| crystal | space group | system | method | remark | result | experimental value |
|---|---|---|---|---|---|---|
| infinite-layer YNiO₂ | No. 123 | - | MACE-MPA-0 (machine-learned potential) | - | shear modulus (Hill average) 74.34 GPa; Young's modulus (Hill average) 194.6 GPa; elastic constant C11 346.0 GPa; elastic constant C12 135.6 GPa; elastic constant C13 75.94 GPa; elastic constant C33 279.1 GPa | - |
| NaCl-type LiH | - | - | DFT (LDA) | - | shear modulus (Hill average) 49.11 GPa; Young's modulus (Hill average) 105.0 GPa; elastic constant C11 101.4 GPa; elastic constant C12 10.22 GPa; elastic constant C44 51.60 GPa | shear modulus 35.6 GPa (powder, ultrasonic pulse-echo), Young's modulus 76 GPa (polycrystal, 298 K, 7Li isotope, ultrasound), C11 67.2 GPa (298 K, adiabatic, 7Li isotope), C12 14.8 GPa (NaCl type, single crystal, 298 K, 7Li isotope, ultrasonic), C44 46.37 GPa (B1, single crystal, 298 K) |
| C₂₃H₆F₁₀O₂S₂ | No. 2 | at a pressure of 2 GPa | DFT (LDA) | - | computed smallest direct gap 1.098 eV | - |
| PbMoF₆ | No. 166 | - | r2SCAN+rVV10 | - | net moment 0.25 μB/atom | - |
| B20 CrGe | No. 198 | [111] axis strained uniaxially by -0.75% | DFT-r2SCAN | - | net moment 0.97 μB/atom | - |
| Nb₃CrN₃ | No. 71 | - | r2SCAN+rVV10 | - | net moment 0.20 μB/atom | - |
| Ta₂WGe₂ | No. 127 | under biaxial strain of +3% in the (001) plane | DFT-HSE06 | - | density of states within about 0.2 eV of the Fermi level 0.458 states/eV per atom | - |
| FePtNi₁₄ | No. 38 | - | DFT-PBEsol | - | density of states within about 0.4 eV of the Fermi level 1.436 states/eV per atom; spin polarisation near the Fermi level -60.39 %; largest spin moment on one atom 2.760 μB | - |
| Sc₅AlTe₄ | No. 87 | at a pressure of 0.5 GPa | DFT-HSE06 | - | density of states within about 0.2 eV of the Fermi level 0.357 states/eV per atom | - |
| Pb2LaBiO6 | C2/m | on the lattice of Ba2LaBiO6 | DFT-PBEsol | - | bulk modulus 71 GPa | - |
| Pt2Al | Pnma | -2.4% biaxial strain in the (010) plane | DFT-PBEsol | - | volume 14.1 Å³/atom | - |
| In₄Al₃As₄P₃ | No. 160 | at a pressure of 3 GPa | GFN1-xTB (tight binding) | - | volume 23.5 Å³/atom | - |
| L10 MnGa | - | [110] axis strained uniaxially by +2% | DFT (LDA) | not the ground state | net moment 0.00 μB/atom | - |
| orthorhombic Bi2Se3 | Pnma | - | DFT-HSE06 | - | computed band gap 1.51 eV | Bi2Se3 (trigonal layered, R-3m): band gap 0.2 eV (optical measurement) |
| Mg2Hg2Se3S | Pm | - | r2SCAN+rVV10 | doubtful: it includes the strain energy of another functional's geometry | energy of formation -0.84 eV/atom | - |
| Pt₃Ni₃Cd₂ | No. 47 | in the ferromagnetic phase | BLYP | - | net moment 0.22 μB/atom | - |